First-principles data

r²SCAN+rVV10 predicts that Zn(OH)2 (P212121) has a bulk modulus of 50 GPa.
r2SCAN gives Re2C (rhenium carbide) (P63/mmc) a bulk modulus of 425 GPa. Experimentally, it has a bulk modulus of 375 GPa (single crystal, single-crystal XRD under compression).
r2SCAN predicts that Zr9S2 (zirconium sulfide) (I41/amd) has a bulk modulus of 111 GPa.
r²SCAN+rVV10 gives HfSe (hafnium selenide) (P-6m2) a bulk modulus of 141 GPa.
r2SCAN gives RuB (P-6m2) a bulk modulus of 326 GPa. As measured, RuB (P-6m2) has a bulk modulus of 261 GPa (powder).
r²SCAN+rVV10 gives Ge2Te3 (C2/m) a bulk modulus of 12 GPa.
r2SCAN gives CaC5H2O4N2·H2O (P21/c) a bulk modulus of 41 GPa.
r²SCAN+rVV10 predicts that CdIn2GeN4 (I-42m) has a bulk modulus of 154 GPa.
r2SCAN predicts that Ag2CuPO4 (P1) has a bulk modulus of 79 GPa.
r2SCAN gives YTi2N (Cmmm) a bulk modulus of 109 GPa.
r2SCAN gives Y2S3 (R-3c) a bulk modulus of 76 GPa.
r²SCAN+U predicts that MgVO3 (Cmcm) has a bulk modulus of 120 GPa.
r²SCAN+rVV10 predicts that MgZnSe2 (magnesium zinc selenide) (P-4m2) has a bulk modulus of 58 GPa.
r2SCAN gives NaIrF6 (sodium iridium fluoride) (R-3) a bulk modulus of 12 GPa.
r2SCAN gives Ca3AlAs3 (calcium aluminum arsenide) (Pnma) a bulk modulus of 50 GPa.
r2SCAN predicts that intermetallic RbMg4Sn3 (P4/mmm) has a bulk modulus of 38 GPa.
r²SCAN+rVV10 gives Ta3Se2 (tantalum selenide) (I4/mmm) a bulk modulus of 80 GPa.
r2SCAN predicts that In2Se2S (R3m) has a bulk modulus of 26 GPa.
r2SCAN gives LaZnSn (P63/mmc) a bulk modulus of 64 GPa.
r2SCAN predicts that intermetallic TiRe2 (I4/mmm) has a bulk modulus of 288 GPa.
r2SCAN predicts that CdI2-type ZrSe2 has a bulk modulus of 25 GPa.
r2SCAN gives CuPdS2 (copper palladium sulfide) (Pmna) a bulk modulus of 95 GPa.
r2SCAN predicts that Sr3MgSb2O9 (P-3m1) has a bulk modulus of 145 GPa.
r²SCAN+U predicts that Na4CuO3 (sodium copper oxide) (Cc) has a bulk modulus of 52 GPa.
r2SCAN gives AlSiO3 (P-31m) a bulk modulus of 167 GPa.
r2SCAN gives FeIr10B3 (iron iridium boride) (Fm-3m) a bulk modulus of 323 GPa.
r2SCAN gives Hf3Pt4Sb4 (hafnium platinum antimonide) (P-43m) a bulk modulus of 125 GPa.
r2SCAN gives VCoIr (P63/mmc) a bulk modulus of 263 GPa.
r²SCAN+rVV10 predicts that HCl (Cmc21) has a bulk modulus of 8 GPa. When HCl (solid) is measured, the bulk modulus is 0.79 GPa.
r2SCAN gives ScTaN2 (P63/mmc) a bulk modulus of 293 GPa.
r2SCAN predicts that Ag2MgSiSe2S2 (C2) has a bulk modulus of 57 GPa.
r²SCAN+rVV10 predicts that Te3Se (C2/m) has a bulk modulus of 51 GPa.